Computed values

formula & space group & measured & theory & remark & result \\
\hline
OsMnP & P$\bar{6}$ & - & r²SCAN & - & volume 13.5 Å³ per atom \\
thallium nitrite & Cmc2$_{1}$ & - & r²SCAN & - & calculated band gap 2.55 eV \\
Re$_{2}$Mo$_{2}$ZnS$_{8}$ & Imm2 & - & r²SCAN & - & formation energy -0.84 eV per atom \\
HgPbCs$_{2}$F$_{6}$ & Fm$\bar{3}$m & - & r²SCAN & - & calculated band gap 0.97 eV \\
ordered Na$_{0.5}$Li$_{0.5}$AlTe$_{2}$ & I$\bar{4}$ & - & HSE & - & volume 32.3 Å³ per atom \\
NiLi$_{2}$O$_{2}$F & Immm & - & r2SCAN+U & - & largest atomic moment 1.02 μB; magnetisation 0.00 T; lead of parallel spins over the best other order -41 meV per magnetic atom \\
Ag$_{2}$Y & I4/mmm & formation enthalpy = -79.8 kJ/mol (high-temperature direct synthesis calorimetry) & r²SCAN & - & formation energy -0.32 eV per atom \\
H$_{6}$O$_{10}$CaS$_{2}$ & P$\bar{1}$ & - & r2SCAN+D3 & - & magnetic moment 0.00 μB per atom \\
CaEu3Ni4 & P3m1 & - & r²SCAN & the magnetic order is undecided & magnetic moment 2.68 μB per atom \\
K2FeCl6 & I4/mmm & - & GGA-PBE & - & magnetic moment 0.00 μB per atom \\
lithium hexafluoroaluminate & P2$_{1}$/c & - & r²SCAN & - & magnetic moment 0.00 μB per atom \\
SnNi$_{3}$CoMn$_{3}$ & Pmm2 & - & GGA-PBE & - & density 8.22 g/cm³; energy above competing phases 95 meV/atom; cohesive energy 4.32 eV/atom; states at Fermi level 0.58 per eV per atom \\